First-principles data

chalcopyrite magnesium silicon phosphide, -2% uniaxial deformation along [110] by HSE06 → computed energy band gap 2.09 eV; vs measured: unstrained MgSiP2 (chalcopyrite, I-42d): band gap 2.34 eV (UV-vis-NIR transmittance)